GeSi8C (R3m) | MS-PBEl (remark: doubtful: it includes the strain energy of another functional's geometry) | formation energy 0.21 eV/atom
Sn3Cd3S2Te4 (Pm, #6) | DFT-PBEsol | formation energy -0.32 eV/atom
Ru4PtNi (Cm, #8), Cm configuration, 38% heteroatomic pairs | hybrid DFT (HSE06) (remark: doubtful: it includes the strain energy of another functional's geometry) | formation energy 0.17 eV/atom
NaLuRhSb (P-43m, #215) | DFT (r2SCAN) | formation energy -0.51 eV/atom
V8Cd (I4/mmm, #139) | PET-MAD-S 1.6 (machine-learned potential) | formation energy 0.08 eV/atom
Mn3CdGe2 (P6/mmm, #191) | DFT (r2SCAN) (remark: doubtful) | formation energy -0.01 eV/atom
NpP2 (P4/nmm, #129) | DFT-PBEsol | formation energy -0.63 eV/atom
Zr4RuSi4 (C2/m, #12) | DFT-PBEsol | formation energy -1.00 eV/atom
In7NP6 (I-4m2) | DFT-PBEsol | formation energy -0.12 eV/atom
cesium hexafluoroplatinate(IV) (P-3m1, #164) | DFT-PBEsol | formation energy -2.19 eV/atom
MgLa2Zn3Al4 (P-4m2, #115) | DFT (LDA) | formation energy -0.39 eV/atom
Ir3P2 (P-4m2) | r2SCAN+rVV10 | formation energy -0.35 eV/atom
Hf3FeRh2 (P4/mmm, #123) | DFT (r2SCAN) | formation energy -0.69 eV/atom
CdZn3S4 (P-4m2) | RPA@r2SCAN (remark: doubtful: it includes the strain energy of another functional's geometry) | formation energy -1.02 eV/atom
Ag3RhCo6 (P3m1, #156) | DFT-PBEsol | formation energy 0.29 eV/atom
IrCo2Pt2 (P4/n, #85) | BEEF-vdW (remark: doubtful: it includes the strain energy of another functional's geometry) | formation energy 0.03 eV/atom
Sr2SnP2 (Immm, #71) | DFT (r2SCAN) | formation energy -0.88 eV/atom
Cu2ZnSnS4 (Ama2) | DFT (r2SCAN) | formation energy -0.49 eV/atom; vs measured: Cu2ZnSnS4 (I-4): formation enthalpy = -467.6 kJ/mol
TiReSe2Te2 (C2/m, #12) | rev-vdW-DF2 | formation energy -0.48 eV/atom
Ru4O5 (Cmcm) | r2SCAN+rVV10 | formation energy -0.49 eV/atom
MoIr2 (P6/mmm, #191) | RPA@PBEsol (remark: doubtful: it includes the strain energy of another functional's geometry) | formation energy -0.11 eV/atom
ScPtCoCu (Pmmm, #47) | DFT-PBEsol | formation energy -0.50 eV/atom
Co3CuAl4 (Pmmm, #47) | vdW-DF-cx (remark: doubtful: it includes the strain energy of another functional's geometry) | formation energy -0.49 eV/atom
Zr2PtNiSi2 (R3m) | hybrid DFT (HSE06) (remark: doubtful: it includes the strain energy of another functional's geometry) | formation energy -1.05 eV/atom